Computed values

Calculations on SrBi2Ta2O9 (space group I4/mmm) with r²SCAN yield a density-of-states mass of the electrons of 1.09 mₑ, an electron mass in the lightest direction of 0.34 mₑ, an electron mass in the heaviest direction of 7.58 mₑ, an electrons' distance to the next band at their edge of 0.02 eV, a density-of-states mass of the holes of 5.47 mₑ and a hole mass in the lightest direction of 2.98 mₑ.
With r2SCAN+rVV10, we obtain for tetragonal CsSn2IBr4 (space group I4/mcm, #140) a density-of-states mass of the electrons of 0.97 mₑ, an electron mass in the lightest direction of 0.18 mₑ, an electrons' distance to the next band at their edge of 1.00 eV, a density-of-states mass of the holes of 4.65 mₑ, a hole mass in the lightest direction of 1.41 mₑ and a hole mass in the heaviest direction of 5.03 mₑ.
With r²SCAN, we obtain for defect chalcopyrite CdGa2S4 a density-of-states mass of the electrons of 0.24 mₑ, an electron mass in the lightest direction of 0.23 mₑ, an electron mass in the heaviest direction of 0.29 mₑ, an electrons' distance to the next band at their edge of 1.21 eV, a density-of-states mass of the holes of 4.99 mₑ and a hole mass in the lightest direction of 1.21 mₑ. In experiments on it, the electron mass is 0.19 m_e (single crystal, in the basal plane, 10 K, analysis of measured exciton spectra) and the hole mass is 0.59 m_e (single crystal, 10 K, analysis of measured exciton spectra).
Calculations on trigonal AlSnSbO6 (space group P312, #149) with r²SCAN yield a density-of-states mass of the electrons of 0.26 mₑ, an electron mass in the lightest direction of 0.27 mₑ, an electron mass in the heaviest direction of 0.27 mₑ, an electrons' distance to the next band at their edge of 4.92 eV, a density-of-states mass of the holes of 16.65 mₑ and a hole mass in the lightest direction of 1.51 mₑ.
Calculations on cubic CsSnI3 with r²SCAN yield a density-of-states mass of the electrons of 0.712 mₑ, an electron mass in the lightest direction of 0.211 mₑ, an electron mass in the heaviest direction of 0.211 mₑ, an electrons' distance to the next band at their edge of 0.00 eV, a density-of-states mass of the holes of 0.047 mₑ and a hole mass in the lightest direction of 0.054 mₑ.
Calculations on Li2HfN2 (space group P-3m1) with r²SCAN yield a density-of-states mass of the electrons of 2.81 mₑ, an electron mass in the lightest direction of 0.52 mₑ, an electron mass in the heaviest direction of 4.26 mₑ, an electrons' distance to the next band at their edge of 2.89 eV, a density-of-states mass of the holes of 1.39 mₑ and a hole mass in the lightest direction of 0.42 mₑ.
Calculations on orthorhombic PNCl2 (space group Cmc21, #36) with r2SCAN+rVV10 yield a density-of-states mass of the electrons of 3.23 mₑ, an electron mass in the lightest direction of 1.26 mₑ, an electron mass in the heaviest direction of 2.70 mₑ, an electrons' distance to the next band at their edge of 1.09 eV, a density-of-states mass of the holes of 5.10 mₑ and a hole mass in the lightest direction of 2.43 mₑ.
Calculations on monoclinic Ca3MgSi2 (space group P21/m, #11) with r2SCAN+rVV10 yield a density-of-states mass of the electrons of 0.39 mₑ, an electron mass in the lightest direction of 0.10 mₑ, an electron mass in the heaviest direction of 1.04 mₑ, an electrons' distance to the next band at their edge of 1.09 eV, a density-of-states mass of the holes of 0.60 mₑ and a hole mass in the lightest direction of 0.21 mₑ.
With r2SCAN+rVV10, we obtain for monoclinic ZrTiSe2S4 (space group Pm, #6) a density-of-states mass of the electrons of 0.99 mₑ, an electron mass in the lightest direction of 0.10 mₑ, an electron mass in the heaviest direction of 10.65 mₑ, an electrons' distance to the next band at their edge of 0.44 eV, a density-of-states mass of the holes of 3.03 mₑ and a hole mass in the lightest direction of 0.52 mₑ.
Calculations on GaGeTe (space group R-3m) with r2SCAN+rVV10 yield a density-of-states mass of the electrons of 0.54 mₑ, an electron mass in the lightest direction of 0.20 mₑ, an electron mass in the heaviest direction of 0.24 mₑ, an electrons' distance to the next band at their edge of 0.63 eV, a density-of-states mass of the holes of 0.36 mₑ and a hole mass in the lightest direction of 0.09 mₑ.
Calculations on hexagonal Sr2Mn2CuAs3 (space group P63/mmc, #194) with r²SCAN yield a density-of-states mass of the electrons of 2.95 mₑ, an electron mass in the lightest direction of 0.78 mₑ, an electron mass in the heaviest direction of 4.29 mₑ, an electrons' distance to the next band at their edge of 0.06 eV, a density-of-states mass of the holes of 0.67 mₑ and a hole mass in the lightest direction of 0.25 mₑ.
Calculations on monoclinic SnI2 (space group C2/m, #12) with r2SCAN+rVV10 yield a density-of-states mass of the electrons of 0.45 mₑ, an electron mass in the lightest direction of 0.26 mₑ, an electron mass in the heaviest direction of 0.83 mₑ, an electrons' distance to the next band at their edge of 0.52 eV, a density-of-states mass of the holes of 1.08 mₑ and a hole mass in the lightest direction of 0.51 mₑ.
Calculations on alpha-NaFeO2 with r2SCAN+U yield a density-of-states mass of the electrons of 8.24 mₑ, an electrons' least distance to the next band, among the states near their edge of 0.80 eV, an electron mass in the lightest direction of 1.58 mₑ, an electrons' distance to the next band at their edge of 0.90 eV, a density-of-states mass of the holes of 6.55 mₑ and a holes' least distance to the next band, among the states near their edge of 0.00 eV.
With r2SCAN+rVV10, we obtain for orthorhombic MgCuP (space group Pnma, #62) a density-of-states mass of the electrons of 0.56 mₑ, an electron mass in the lightest direction of 0.27 mₑ, an electron mass in the heaviest direction of 0.41 mₑ, an electrons' distance to the next band at their edge of 1.48 eV, a density-of-states mass of the holes of 1.08 mₑ and a hole mass in the lightest direction of 0.14 mₑ.
With r²SCAN, we obtain for rhombohedral SrZnGaP2 (space group R-3m, #166) a density-of-states mass of the electrons of 1.636 mₑ, an electron mass in the lightest direction of 0.257 mₑ, an electron mass in the heaviest direction of 2.805 mₑ, an electrons' distance to the next band at their edge of 0.23 eV, a density-of-states mass of the holes of 0.354 mₑ and a hole mass in the lightest direction of 0.121 mₑ.
Calculations on rhombohedral Sn2P2S6 (space group R-3, #148) with r2SCAN+rVV10 yield a density-of-states mass of the electrons of 4.25 mₑ, an electron mass in the lightest direction of 0.65 mₑ, an electrons' distance to the next band at their edge of 1.00 eV, a density-of-states mass of the holes of 2.93 mₑ, a hole mass in the lightest direction of 0.71 mₑ and a hole mass in the heaviest direction of 1.11 mₑ.
With r²SCAN, we obtain for rhombohedral TlBiS2 (space group R-3m, #166) a density-of-states mass of the electrons of 0.22 mₑ, an electron mass in the lightest direction of 0.19 mₑ, an electron mass in the heaviest direction of 0.31 mₑ, an electrons' distance to the next band at their edge of 1.51 eV, a density-of-states mass of the holes of 0.27 mₑ and a hole mass in the lightest direction of 0.25 mₑ.
Calculations on monoclinic Ba16Re6O37 (space group C2/m, #12) with r²SCAN yield a density-of-states mass of the electrons of 1.69 mₑ, an electron mass in the lightest direction of 0.69 mₑ, an electrons' distance to the next band at their edge of 0.36 eV, a density-of-states mass of the holes of 4.04 mₑ, a hole mass in the lightest direction of 0.53 mₑ and a holes' distance to the next band at their edge of 0.20 eV.
With r²SCAN, we obtain for orthorhombic SmCrS3 (space group Pnma, #62) a density-of-states mass of the electrons of 0.53 mₑ, an electron mass in the lightest direction of 0.35 mₑ, an electron mass in the heaviest direction of 0.82 mₑ, an electrons' distance to the next band at their edge of 0.64 eV, a density-of-states mass of the holes of 0.72 mₑ and a hole mass in the lightest direction of 0.35 mₑ.
With r²SCAN, we obtain for hexagonal ScGaO3 (space group P63cm, #185) a density-of-states mass of the electrons of 0.45 mₑ, an electron mass in the lightest direction of 0.43 mₑ, an electron mass in the heaviest direction of 0.51 mₑ, an electrons' distance to the next band at their edge of 1.12 eV, a density-of-states mass of the holes of 8.82 mₑ and a hole mass in the lightest direction of 1.69 mₑ.
Calculations on orthorhombic SrMgH4 (space group Cmc21, #36) with r2SCAN+rVV10 yield a density-of-states mass of the electrons of 1.59 mₑ, an electron mass in the lightest direction of 0.71 mₑ, an electron mass in the heaviest direction of 1.29 mₑ, an electrons' distance to the next band at their edge of 1.23 eV, a density-of-states mass of the holes of 0.87 mₑ and a hole mass in the lightest direction of 0.84 mₑ.
With r²SCAN, we obtain for tetragonal KLiZnS2 (space group I-4m2, #119) a density-of-states mass of the electrons of 0.29 mₑ, an electron mass in the lightest direction of 0.27 mₑ, an electron mass in the heaviest direction of 0.36 mₑ, an electrons' distance to the next band at their edge of 1.30 eV, a density-of-states mass of the holes of 4.72 mₑ and a hole mass in the lightest direction of 0.88 mₑ.
With r2SCAN+rVV10, we obtain for tetragonal ZnP2 (space group I4122, #98) a density-of-states mass of the electrons of 0.41 mₑ, an electron mass in the lightest direction of 0.12 mₑ, an electron mass in the heaviest direction of 0.77 mₑ, an electrons' distance to the next band at their edge of 1.60 eV, a density-of-states mass of the holes of 0.29 mₑ and a hole mass in the lightest direction of 0.23 mₑ. In the lab, ZnP2 (P21/c) shows a hole mass of 4.27 m_e (along a, exciton reflectivity and transmission spectra).
With r²SCAN, we obtain for TlSnSeCl (space group Pmmn) a density-of-states mass of the electrons of 0.47 mₑ, an electron mass in the lightest direction of 0.15 mₑ, an electron mass in the heaviest direction of 1.10 mₑ, an electrons' distance to the next band at their edge of 0.60 eV, a density-of-states mass of the holes of 0.67 mₑ and a hole mass in the lightest direction of 0.13 mₑ.